First-principles data

PET-OMat-S (machine-learned potential) predicts that the (100) surface of AgCuAu2Sn2 (space group Immm) (8.0 Å film) has a surface energy per unit area of 0.7 J/m^2.

optB88-vdW gives a freestanding sheet of monoclinic BiSbS3 (space group P2_1/m) (2 layers thick) a valence band maximum below the vacuum level of 6.2 eV.

PBEsol gives orthorhombic CaPbTi2O6 (space group Pmm2) (remark: doubtful) an electron band mass of 0.84 m₀.

WC gives the (001) surface of PtPdTe4 (space group P21/c) (13.3 Å film) (remark: doubtful: it includes the strain energy of another functional's geometry) a surface energy per unit area of 0.5 J/m^2.

rev-vdW-DF2 predicts that a freestanding sheet of trigonal Sn3SiGeC3 (space group P3m1) (1-layer) has a total density of states (TDOS) at EF of 0.196 states/eV per atom.

Experiment gives CsCl (Pm-3m) an ionisation energy of 7.71 eV (photoelectric threshold). HSE06@PBE predicts that alpha-CsCl (110) (slab thickness = 8.6 Å) has a valence band maximum below the vacuum level of 6.4 eV.

As measured, HfGe2 (Cmcm) has a = 3.815, b = 15.004, c = 3.78 Å (diffraction, on the paper's own axes). PBEsol gives HfGe2 (space group Cmcm) a lattice parameter a of 3.784 Å, a cell length b of 14.73 Å and a lattice constant c of 3.760 Å.

AM05 gives SiGe7 (space group P-43m) an aggregate shear-wave velocity VS of 3.176 km/s and a θD from the mean sound velocity of 368.8 K.

PW91 predicts that carbon-site aluminum in rhombohedral CSi7 (space group R3m) (1 of 4 replaced) (remark: doubtful: it includes the strain energy of another functional's geometry) has a substitution energy E_sub of -1.2 eV.

PBE predicts that tetragonal WMoSi4 (space group I4_1/amd) has an electronic density of states near the Fermi level (within about 0.4 eV) of 0.123 states/eV per atom.

HSEsol predicts that silicon-site phosphorus (site 8 of 9) in trigonal GeSi3 (space group P3m1) (1 of 27 replaced) (remark: doubtful) has a net spin magnetisation per cell of 0.500 Bohr magnetons and a largest on-site spin moment of 0.019 Bohr magnetons.

PET-OMat-S+D3(BJ) (machine-learned potential) predicts that PbZnTe2 (space group P63mc) has a lowest Γ-point phonon frequency excluding acoustic modes (imaginary reported as negative) of 14.04 cm⁻¹.

PBE predicts that carbon-site phosphorus in orthorhombic HfTiCSi (space group Pmc2_1) (1 of 8 replaced) has a substitution energy E_sub of -1.2 eV.

Experimentally, GeO2 (P42/mnm) has a band gap of 4.68 eV (rutile). r2SCAN predicts that rutile GeO2 has a calculated energy gap of 2.5 eV.

LDA predicts that orthorhombic HfZrAs3Se (space group Cmm2) (biaxially strained by +3% in the ordered crystal's own (110) plane) has an electronic density of states near the Fermi level (within about 0.4 eV) of 0.233 states/eV per atom.

PBEsol gives trigonal W2MoO9 (space group P-3m1) an E_form of -2.1 eV/atom.

LDA gives Cr substituting for Nb in TaNbC2 (space group R-3m) (1 in 7) an electronic density of states near the Fermi level (within about 0.4 eV) of 0.361 states/eV per atom.

PET-OMat-S (machine-learned potential) predicts that monoclinic HfTi (space group C2/m) has an atomic volume of 20 A^3/atom.

PBE+D3(BJ) gives Bi substituting for Mo (next to 6 Se) in Mo2SSe3 (space group P3m1) (1 in 8) a lattice parameter a of 3.299 Å, a lattice constant c of 12.65 Å, a mean distance between the dopant and its 6 nearest neighbours of 2.796 Å and a relative change in mean atomic volume of 4.431 %.

GLLB-SC predicts that a freestanding sheet of orthorhombic Mo2S3Se (space group Pmn2_1) (2 layers thick) has a calculated smallest valence-to-conduction band gap at the same k-point of 1.723 eV.

revPBE predicts that sulfur-site phosphorus in 2H-ZnS (1 of 18 replaced) (remark: doubtful: the moment doesn't fit the electron count, so bands are partly filled on this k-mesh) has a net spin magnetisation per cell of 0.847 Bohr magnetons and a largest on-site spin moment of 0.321 Bohr magnetons.

PBEsol predicts that orthorhombic Co3Pd (100) (space group Imm2) (slab thickness = 5.1 Å) has an electronic density of states near the Fermi level (within about 0.2 eV) of 1.249 states/eV per atom, a spin polarization near the Fermi level of -74.06 % and a largest on-site spin moment of 1.998 Bohr magnetons.

PBE predicts that the (10-10) surface of PbS (space group P63mc) (7.1 Å film) has an average nearest-neighbor distance of 2.767 Å, a slab thickness d between the centres of the outermost atoms of 5.790 Å and a minimum nearest-neighbour distance of 2.752 Å.

rev-vdW-DF2 predicts that sulfur-site arsenic (site 1 of 4) in hexagonal TaMo3S8 (space group P-6m2) (1 of 24 replaced) (remark: doubtful: it includes the strain energy of another functional's geometry) has a substitution energy E_sub of 2.6 eV.

PBEsol+D3 gives Cs2SnBrCl2I3 (space group Cm) (remark: doubtful: it includes the strain energy of another functional's geometry) an energy of mixing ΔE_mix (reference states: Cs2SnCl3I3 and Cs2SnBr3I3, both in space group Fmm2) of 0.201 meV/atom.

PBE+D3(BJ) gives orthorhombic KNaLi2Te2 (110) (space group Pmma) (slab thickness = 7.0 Å) a valence band maximum below the vacuum level of 4.4 eV.

PBE0 predicts that trigonal In5AlN6 (space group P3m1) has a calculated widest DOS gap near the Fermi level EF of 1.688 eV and a calculated ε(lowest unoccupied) − ε(highest occupied) of 1.688 eV.

PET-OMat-S (machine-learned potential) gives zinc-site aluminum in rhombohedral MgZnSnGeO6 (space group R3) (1 of 4 replaced) a substitution energy E_sub of -2.5 eV.

Measurements on GaSe (phase not stated) find an ionisation energy of 5.4 eV. PBE+D3(BJ) predicts that a freestanding sheet of beta-GaSe (2 layers thick) has a valence band maximum below the vacuum level of 5.5 eV.

revPBE gives the (100) surface of GaPSe4 (space group I-4) (6.0 Å film) a valence band maximum below the vacuum level of 5.4 eV.

PBE gives orthorhombic In3P2As (space group Imm2) a shear modulus (VRH average) of 29.62 GPa, a polycrystalline Young's modulus (Hill) of 75.70 GPa, a polycrystalline Poisson's ratio ν (Hill average) of 0.278, an empirically estimated Vickers hardness of 4.473 GPa, a vL (polycrystal) of 4.440 km/s and an aggregate shear-wave velocity VS of 2.463 km/s.

LDA predicts that a neutral carbon interstitial in tetragonal Zr2Al (space group I4/mcm) (supercell of 24 atoms, under aluminum-rich conditions) (remark: doubtful: it includes the strain energy of another functional's geometry) has a ΔEf of -0.6 eV.